{"formula": "TbMnO3", "sg": "Pnma", "lab value": "a = 5.293, b = 5.838, c = 7.403 Å (orthorhombic distorted perovskite, 300 K, Pbnm setting, diffraction, on the paper's own axes)", "xc": "revPBE", "lattice parameter a [Å]": 6.009, "length of lattice vector b [Å]": 7.409, "unit cell dimension c [Å]": 5.344}
{"formula": "alpha-CoI₂", "sg": "P3̄m1", "lab value": "a = 3.96, c = 6.65 Å (CdI2 type)", "xc": "vdW-DF-cx", "lattice parameter a [Å]": 3.820, "unit cell dimension c [Å]": 6.173}
{"formula": "tetragonal BiOBr", "sg": "P4/nmm", "lab value": "a = 3.915, c = 8.076 Å (tetragonal)", "xc": "optB86b-vdW", "lattice parameter a [Å]": 3.940, "unit cell dimension c [Å]": 8.178}
{"formula": "CrB-type ScSi", "lab value": "a = 3.988, b = 9.882, c = 3.659 Å (powder, experimental cell quoted from ICSD 42946, on the paper's own axes)", "xc": "DFT-PBEsol", "lattice parameter a [Å]": 3.948, "length of lattice vector b [Å]": 9.822, "unit cell dimension c [Å]": 3.639}
{"formula": "orthorhombic NaB₁₅", "sg": "Imma", "lab value": "a = 5.847, b = 10.298, c = 8.415 Å (diffraction, on the paper's own axes)", "xc": "hybrid DFT (HSE06)", "lattice parameter a [Å]": 5.828, "length of lattice vector b [Å]": 10.246, "unit cell dimension c [Å]": 8.390}
{"formula": "V2CAs", "sg": "P63/mmc", "lab value": "a = 3.113 Å (powder, X-ray diffraction)", "xc": "r²SCAN+rVV10", "lattice parameter a [Å]": 3.103, "unit cell dimension c [Å]": 11.221}
{"formula": "cubic Na₂Te", "sg": "Fm3̄m", "lab value": "a = 7.314 Å (antifluorite)", "xc": "revPBE", "lattice parameter a [Å]": 7.443}
{"formula": "BaPd(IO3)4", "sg": "P1", "xc": "RPBE", "remark": "it relaxed far from the starting structure", "lattice parameter a [Å]": 6.417, "length of lattice vector b [Å]": 7.942, "unit cell dimension c [Å]": 8.563, "unit cell angle ∠(b, c) [deg]": 106.51, "interaxial angle β [deg]": 95.35, "unit cell angle ∠(a, b) [deg]": 113.08}
{"formula": "rhombohedral Sm", "lab value": "a = 3.611, c = 26.22 Å (rhombohedral)", "xc": "vdW-DF3-opt2", "lattice parameter a [Å]": 3.594, "unit cell dimension c [Å]": 25.943}
{"formula": "LiF", "sg": "Fm-3m", "lab value": "a = 4.026 Å (cubic, 298 K, asymmetric X-ray film method)", "xc": "optB86b-vdW", "lattice parameter a [Å]": 4.030}
{"formula": "cubic Cd₄As₂I₃", "sg": "Pa3̄", "lab value": "a = 12.993 Å (single crystal, X-ray diffraction)", "xc": "optB88-vdW", "lattice parameter a [Å]": 13.173}
{"formula": "orthorhombic Ba₂BiInSe₅", "sg": "Cmc2₁", "lab value": "a = 4.328, b = 19.117, c = 13.181 Å (293 K, diffraction, on the paper's own axes)", "xc": "r²SCAN0", "lattice parameter a [Å]": 4.320, "length of lattice vector b [Å]": 19.252, "unit cell dimension c [Å]": 13.325}